Task: estimate the GW (G₀W₀@r²SCAN) result for Cs2YbCl4 (space group I4/mmm).
Answer: computed least direct gap 2.81 eV, computed band gap with spin-orbit coupling 2.29 eV and computed least direct gap with spin-orbit coupling 2.29 eV

Task: estimate the r²SCAN+rVV10 result for C12H16N4Na (space group C2/c).
Answer: computed least direct gap 0.56 eV

Task: estimate the GW (G₀W₀@r²SCAN) result for ZrIrBi (space group F-43m).
Answer: computed least direct gap 0.67 eV, computed band gap with spin-orbit coupling 0.54 eV and computed least direct gap with spin-orbit coupling 0.54 eV

Q: What does GW (G₀W₀@HSE06) give for Cu2CdSnTe2Se2 (space group Fmm2)?
A: The computed least direct gap is 0.69 eV.

Q: What does GW (G₀W₀@r²SCAN) give for SrZn2O3 (space group Immm)?
A: The computed least direct gap is 4.25 eV, the computed band gap with spin-orbit coupling is 3.64 eV and the computed least direct gap with spin-orbit coupling is 4.24 eV.

Q: What does r²SCAN+rVV10 give for Cs6Br3Cl2 (space group C2/m)?
A: The computed least direct gap is 0.86 eV.

Q: What does GW (G₀W₀@HSE06) give for Bi2ZnO6 (space group P4_2/mnm)?
A: The computed least direct gap is 0.95 eV, the quasiparticle weight at valence top is 0.72 and the quasiparticle weight at conduction bottom is 0.79.
When it is measured, the band gap is 1.8 eV (approximate, n-type conducting).

Q: What does G₀W₀@PBE give for Na2Ti6O13 (space group C2/m) (on the r2SCAN structure)?
A: The computed least direct gap is 4.71 eV.
Experimentally, it has a band gap of 3.5 eV (powder).

Task: estimate the GW (G₀W₀@r²SCAN) result for BaCuScTe3 (space group Cmcm).
Answer: computed least direct gap 1.50 eV, computed band gap with spin-orbit coupling 0.96 eV and computed least direct gap with spin-orbit coupling 1.32 eV

Q: What does HSE give for TiGeSe3 (space group P-1)?
A: The computed least direct gap is 1.46 eV.

Q: What does GW (G₀W₀@r²SCAN) give for Cu2ZnGeSe2S2 (space group Pmn2_1)?
A: The computed least direct gap is 1.46 eV, the computed band gap with spin-orbit coupling is 1.46 eV and the computed least direct gap with spin-orbit coupling is 1.46 eV.
Measurements on Cu2ZnGeSe2S2 (alloy, I-4) find a band gap of 1.69 eV (film, external quantum efficiency edge).

Task: estimate the GW (G₀W₀@HSE06) result for Cu2HgSnSe2S2 (space group C2).
Answer: computed least direct gap 0.63 eV